Simulation summary

At the SOGGA level, Ga₃AlSb₄ (Amm2, #38) (-1.2% uniaxial strain along [001]) shows an E_strained − E_unstrained of 0.756 meV per atom and a longitudinal stress in uniaxial tension (+) or compression (−) of -0.663 GPa.
As measured, unstrained LuVO4 (I41/amd) has a volume of 12.80 Å³/atom (298 K, diffraction). At the SevenNet-0 (machine-learned potential) level, scheelite-type LuVO₄ (I4₁/a, #88) (+1.2% biaxial strain in the (110) plane) shows a mean atomic volume of 12 A^3/atom.
At the r2SCAN level, LaYCo (Immm, #71) (at 4 GPa) shows a mean atomic volume of 24 A^3/atom.
According to PET-OMat-S (machine-learned potential), A15 W (+1.5% biaxial strain in the (001) plane, other dimensions held) has an E_strained − E_unstrained of 15.68 meV per atom and a direction-averaged in-plane stress σ_ip (positive for tension) of 9.878 GPa.
At the TASK level, MgSn₂Bi₂ (Cmc2₁, #36) (remark: doubtful) shows an electronic DOS in a window of about ±0.4 eV centered on the Fermi energy of 0.365 states/eV per atom.
According to r2SCAN+D3(BJ), SbAsTeSe₂ (Cm, #8) has a conduction-band effective mass of 0.17 m₀.
According to PBEsol, Ru₄Al₉In₃ (P2/m, #10) has an incompressibility of 113 GPa.
At the PBEsol+D4 level, RbMgH₂F (P4/mmm, #123) shows a lowest zone-center optical phonon frequency (negative if imaginary) of 160.4 cm⁻¹, an ε_∞ (isotropic average) of 3.150, an orientationally averaged refractive index in the long-wavelength limit of 1.775 and a linear birefringence (e-ray index minus o-ray index) of -0.098.
At the HSE06 level, Ta₂MoNi (P4/mmm, #123) shows a mean atomic volume of 15 A^3/atom.
According to r2SCAN, K₃AgZn₂Se₄ (Cm, #8) (remark: without LO-TO splitting) has a top zone-centre optical mode of 241 cm⁻¹.
According to r2SCAN, CdMn₂NAs (Cmcm, #63) (remark: doubtful: it relaxed to a cell whose proportions differ from the given one's by over 8%) has a mean atomic volume of 16 A^3/atom.
At the BEEF-vdW level, Ga4N3P (P3m1) shows a mean atomic volume of 14 A^3/atom.
According to r2SCAN, GeSi₂ (P-3m1, #164) has a mean atomic volume of 21 A^3/atom.
According to PBEsol, YAlIn₂N₄ (P-42m, #111) has a reciprocal of the direction-averaged inverse hole effective mass of 1.084 m₀, a Hill shear modulus of 47.80 GPa, an aggregate Young's modulus Y (VRH) of 128.9 GPa, a second-order elastic constant C11 of 190.2 GPa and a second-order elastic constant C12 of 122.9 GPa.
At the PBEsol level, CuMn₂SnO₆ (R3, #146) (remark: without LO-TO splitting) shows a top zone-centre optical mode of 575 cm⁻¹.
At the optB88-vdW level, La₃FeSb (P4mm, #99) (remark: without LO-TO splitting) shows a top zone-centre optical mode of 129 cm⁻¹.
According to r2SCAN+D3(BJ), LiYOSe (R3m, #160) (remark: doubtful) has a reciprocal of the direction-averaged inverse hole effective mass of 0.565 m₀.
At the PET-OMat-S+D3(BJ) (machine-learned potential) level, Rb₂BaThS₄ (P2/m, #10) shows a lowest zone-center optical phonon frequency (negative if imaginary) of 47.15 cm⁻¹.
At the PBEsol level, Cd₃Zn₂Te₅ (I-4m2, #119) shows a second-order elastic constant C13 of 37.38 GPa, a second-order elastic constant C33 of 59.42 GPa, a second-order elastic constant C44 of 23.10 GPa, a ν (Hill average) of 0.329, a polycrystalline longitudinal elastic wave velocity v_l of 3.402 km/s and a S-wave velocity of the polycrystalline material of 1.717 km/s.
At the HISS level, ScRhFeCd (F-43m) shows a computed band-gap energy of 0.0 eV.
According to PBEsol+DMFT, MnCoNiSn (F-43m, #216) (on the lattice of MnCoNiAl) has a largest screened d-shell local moment in the paramagnetic phase of 3.278 μ_B and a largest instantaneous d-electron local moment of 3.474 μ_B.
According to PBEsol, AuInTe₂ (I-42d, #122) (remark: doubtful) has a c-axis lattice thermal conductivity at 300 K of 0.613 W m-1 K-1.
At the PBEsol level, La3Tl3S3TeSe2 (Cm) shows a lowest zone-center optical phonon frequency (negative if imaginary) of 32.68 cm⁻¹, an ε_∞ (isotropic average) of 8.072 and an orientationally averaged refractive index in the long-wavelength limit of 2.841.
Experiment gives unstrained Mn2AlB2 (Cmmm) a band gap of 0 eV (metallic, no gap). According to HSEsol, Mn₂AlB₂ MAB phase (+3% biaxial strain in the (001) plane, other dimensions held) (remark: doubtful: the cell isn't fully relaxed) has a computed band-gap energy of 0.0 eV.